DFT results

crystal, symmetry, system, method, result, expt.
Li3Sc5O8, "P-4m2, no. 115", -, r2SCAN, net moment 0.00 μB/atom, -
MgCd, Pmma, -, r2SCAN, density 5.47 g/cm³; energy above competing phases -20 meV/atom; cohesive energy 1.50 eV/atom; states at Fermi level 0.27 per eV per atom, -
Ba3SiO5, I4/mcm, -, r2SCAN, calculated least direct gap 4.03 eV, -
Hf2TiO6, C2/c, temperature: 300, r2SCAN, lattice thermal conductivity along c at 300 K by the Boltzmann equation in r2SCAN 5.66 W/(m K), -
RbGe, "I41/acd, no. 142", -, r2SCAN, volume 34.8 Å³/atom, "RbGe (P-43n): volume = 35.92 Å³/atom (296 K, diffraction)"
Ge3Te4, "R-3m, no. 166", -, r2SCAN+rVV10, shear modulus 8 GPa; Young's modulus 24 GPa, -
Sr2Zn2As3, "C2/m, no. 12", -, HSE06, calculated least direct gap 0.74 eV; calculated band gap with spin-orbit coupling 0.65 eV; density 5.20 g/cm³; energy above competing phases 3 meV/atom, -
Mg2Ni2Sn(001) surface, "Immm, no. 71", nonmagnetic calculation, r2SCAN+rVV10, surface energy 1.12 J/m2, -
GaAlAsP, R3m, -, r2SCAN, density 3.90 g/cm³; energy above competing phases 32 meV/atom; cohesive energy 3.74 eV/atom, -
ThSi2, "P6/mmm, no. 191", -, r2SCAN, volume 20.4 Å³/atom, volume = 19.35 Å³/atom (diffraction)
LaZnSbO, "P4/nmm, no. 129", "temperature: 300, mass of: Zn, mass: 107.9", "Boltzmann equation in r2SCAN, with Zn's mass set to 107.9", "mean lattice thermal conductivity at 300 K by the Boltzmann equation in r2SCAN, with one element's mass changed 3.27 W/(m K); lattice thermal conductivity in its best direction at 300 K by the Boltzmann equation in r2SCAN, with one element's mass changed 4.24 W/(m K); lattice thermal conductivity in its worst direction at 300 K by the Boltzmann equation in r2SCAN, with one element's mass changed 1.34 W/(m K); ratio of the best direction's lattice thermal conductivity to the worst's at 300 K by the Boltzmann equation in r2SCAN, with one element's mass changed 3.17; mean lattice thermal conductivity with one isotope of each element at 300 K by the Boltzmann equation in r2SCAN, with one element's mass changed 3.29 W/(m K); mean width of the phonons, as a share of their frequency, at 300 K by the Boltzmann equation in r2SCAN, with one element's mass changed 3.18 %", -
AcMg2Cu, Cmcm, -, "Eliashberg theory (on r2SCAN's linear response, with PBEsol's spin-orbit correction)", thermodynamic critical field at 0 K 0 mT, -
Cu2HgO4(211) surface, "I41/a, no. 88", -, r2SCAN, surface energy 1.04 J/m2, -
CaAl2O4-II, -, -, PBEsol, energy of formation -3.08 eV/atom, formation enthalpy = -2323 kJ/mol (298 K)
In5Sb3S3, "Pmm2, no. 25", -, HSE06, calculated least direct gap 0.44 eV, -
TiWAu, "P4/nmm, no. 129", spin-orbit: if heavy, "the Boltzmann equation for a metal (on r2SCAN's electron-phonon coupling, with PBEsol's spin-orbit correction)", "phonon-limited resistivity at 300 K 19.58 μΩ cm; phonon-limited resistivity at 300 K along the best direction in r2SCAN, with any correction for spin-orbit coupling 16.09 μΩ cm; ratio of the highest to the lowest resistivity by direction in r2SCAN, with any correction for spin-orbit coupling 2.15; mean free path of electrons at 300 K in r2SCAN, with any correction for spin-orbit coupling 9.8 nm; Drude lifetime of the electrons at 300 K in r2SCAN, with any correction for spin-orbit coupling 19.2 fs; resistivity at 300 K of a square wire 8 nm wide in r2SCAN, with any correction for spin-orbit coupling 28.5 μΩ cm", -